DFT results

| compound | symmetry | system | lab value | method | remark | result |
|---|---|---|---|---|---|---|
| Ga₃InAs₄ | Cm | - | - | PET-OMat-S+D3(BJ) (machine-learned potential) | - | volume per atom 24.3 Å3/atom |
| alpha-Sn | - | -1.5% biaxial strain in the (001) plane | unstrained Sn (Fd-3m): volume = 34.19 Å³/atom (diffraction) | DFT (r2SCAN) | - | volume per atom 34.8 Å3/atom |
| W2NiCuAl4 | P4/mmm | +1.6% biaxial strain in the (001) plane, other dimensions held | - | DFT (PBEsol) | - | density of states within about 0.2 eV of the Fermi energy 0.796 states/eV per atom; E_strained − E_unstrained 7.999 meV atom⁻¹; average of the two in-plane principal stresses (tension taken as positive) 5.740 GPa |
| Ge₄STe₃ | Pm | - | - | r²SCAN+rVV10 | - | formation energy -0.07 eV atom⁻¹ |
| Ag₈SeS₃ | Pm3̄m | - | - | AM05 | - | formation energy 0.04 eV atom⁻¹ |
| TiS₂ | P3̄m1 | +2% biaxial strain in the (0001) plane | - | DFT (LDA) | without LO-TO splitting | highest Γ-point phonon frequency 375 cm⁻¹ |
| cubic SnBaO₃ | Pm3̄m | - | volume = 13.87 Å³/atom (diffraction) | DFT (PBEsol) | - | volume per atom 14.1 Å3/atom |
| Pt₅Fe₃ | Pm | - | - | MACE-MPA-0 (machine-learned potential) | - | formation energy -0.13 eV atom⁻¹ |
| AlGa₂InSe₆ | R3 | +1.6% biaxial strain in the (0001) plane, other dimensions held | - | DFT (PBEsol) | - | average nearest-neighbour interatomic distance 2.570 angstrom; shortest Se nearest-neighbour distance 2.549 angstrom; largest Se–ligand distance in the first coordination shell 2.864 angstrom |
| AlInNa₂Cl₆ | P4/mmm | - | - | PET-MAD-S 1.6 (machine-learned potential) | without LO-TO splitting | highest Γ-point phonon frequency 358 cm⁻¹ |
| SnGeO4 | Cmmm | -1% biaxial strain in the (001) plane | - | rigid-ion Morse (force field) | - | wavenumber of the lowest-lying optical phonon at the Brillouin zone centre (negative if imaginary) 164.5 cm⁻¹ |
| Sn3SiO8 | Cmmm | at 10 GPa | - | DFT (PBE) | - | conduction-band effective mass 0.23 m_e |
| SSeI₄ | Cmmm | at 2 GPa | - | rev-vdW-DF2 | - | volume per atom 34.7 Å3/atom |
| Zr₄HfN₅ | I4/m | - | - | PET-OMat-S (machine-learned potential) | without LO-TO splitting | highest Γ-point phonon frequency 481 cm⁻¹ |
| NaLi3H4 | Pmmm | +1.5% biaxial strain in the (100) plane, other dimensions held | - | DFT (PBE) | - | wavenumber of the lowest-lying optical phonon at the Brillouin zone centre (negative if imaginary) 155.2 cm⁻¹; average ε_∞ 3.801; n_avg (long-wavelength limit, mean over directions) 1.950 |
| Zn2V2O7 | C2/m | on the lattice of Zn2P2O7 | - | DFT (PBE) | - | average nearest-neighbour interatomic distance 1.740 angstrom; average distance from the V site to its 4 nearest neighbors 1.701 angstrom |
| Ca₃CTe | Pm3̄m | - | - | DFT (PBEsol) | - | unit-cell parameter a 4.959 angstrom; ρ 3.538 g cm⁻³; average nearest-neighbour interatomic distance 2.685 angstrom; shortest Te nearest-neighbour distance 3.507 angstrom; largest Te–ligand distance in the first coordination shell 3.507 angstrom |
| L12 Pd3Pt | Pm-3m | on the lattice of Pd3Fe | - | DFT (r2SCAN) | - | density of states within about 0.2 eV of the Fermi energy 1.743 states/eV per atom; mean Fermi speed 2.925 10⁵ m/s |
| Al₉Ta₂Ti | Fmmm | - | - | DFT (PBEsol) | - | wavenumber of the lowest-lying optical phonon at the Brillouin zone centre (negative if imaginary) 100.7 cm⁻¹ |
| TaSbSe₅ | I4mm | - | - | DFT (PBEsol) | - | volume per atom 44.6 Å3/atom |
| D022 Pd₃V | I4/mmm | - | volume = 14.34 Å³/atom (diffraction) | DFT (r2SCAN) | doubtful | volume per atom 14.5 Å3/atom |
| WTiS₃Se | P3m1 | +0.75% biaxial strain in the (0001) plane | - | PBE+D3(BJ) | - | strain along the (0001) plane normal -0.291 % |
| Al₃Y₂B₃N₈ | Pm | - | - | r²SCANh | - | calculated lowest direct bandgap 2.512 eV |
| V₂ZrN₃ | C2/m | - | - | DFT (PBE) | - | volume per atom 10.1 Å3/atom |